We ran r2SCAN on a (11-20) surface slab of NiAl (~8 Å thick ({110} of the parent cubic lattice), outermost Al replaced by Ga) and found that its calculated band gap is 0.0 eV. As measured, As2Se3 (amorphous) has an optical gap of 1.76 eV (300 K, liquid quenched). When As<sub>2</sub>Se<sub>3</sub> (space group R-3m, No. 166) is calculated with PBE+D3(BJ) (remark: doubtful: the gap is so narrow that the bands may be crossed or inverted), the calculated band gap is 0.1 eV. In experiments on PbI2 (P63mc), the optical gap is 2.58 eV (nanostructure, 3 layers, 3 nm, 4 K, exciton photoluminescence peak wavelength). When a 2D form of 4H-PbI<sub>2</sub> (space group P6<sub>3</sub>mc, No. 186) (3L) is calculated with LDA, the calculated band gap is 2.2 eV. We ran PBEsol on a (001)-oriented surface of WMo<sub>2</sub>Si<sub>6</sub> (space group Immm, No. 71) (t<sub>film</sub> = 14.4 Å) and found that its calculated band gap is 0.0 eV. When a 2D form of brucite (H<sub>2</sub>MgO<sub>2</sub>) (1-layer) is calculated with LDA, the calculated band gap is 3.9 eV. We ran PBE on a (100)-oriented surface of TiWO<sub>5</sub> (space group Pmn2<sub>1</sub>, No. 31) (t<sub>film</sub> = 9.5 Å) and found that its calculated band gap is 1.2 eV. We ran GLLB-SC on a (11-20)-oriented surface of HfSiC<sub>2</sub> (space group P3m1, No. 156) (t<sub>film</sub> = 10.0 Å) and found that its calculated band gap is 2.7 eV. In experiments on Al2O3 (α (sapphire), R-3c), the band gap is 8.8 eV. We ran HSE06 on Al2O3 (space group R3m) and found that its calculated band gap is 6.1 eV. When a (11-20)-oriented surface of GeSi<sub>2</sub> (space group P3m1, No. 156) (film thickness: 3.9 Å, termination: H) is calculated with GLLB-SC, the calculated band gap is 3.2 eV. We ran r2SCAN on Ge<sub>4</sub>InBiSb<sub>2</sub>Te<sub>10</sub> (space group Pm, No. 6) and found that its calculated band gap is 0.2 eV. We ran PBE+D3 on a (010)-oriented surface of GeSi<sub>2</sub>N<sub>4</sub> (space group P2<sub>1</sub>/m, No. 11) (t<sub>film</sub> = 7.4 Å) and found that its calculated band gap is 1.0 eV. When Hg2SeTe (space group Pmc21) is calculated with r2SCAN+rVV10, the calculated band gap is 0.0 eV. We ran PBEsol on MgScAlO<sub>4</sub> (space group R3m, No. 160) and found that its calculated band gap is 4.2 eV. Experiment gives bulk SiC (4H, P63mc) a band gap of 3.3 eV (indirect). We ran RPBE+D3 on the (10-10) surface of 4H-SiC (space group P63mc) (10.7 Å film, hydrogen-capped) and found that its calculated band gap is 2.6 eV. When bulk CdS (sphalerite, F-43m) is measured, the band gap is 2.42 eV (298 K). We ran HSE06 on the (110) surface of zinc-blende CdS (space group F-43m) (10.3 Å film) and found that its calculated band gap is 2.6 eV. We ran PBE on Ca2AsCl (space group P3m1) and found that its calculated band gap is 2.0 eV.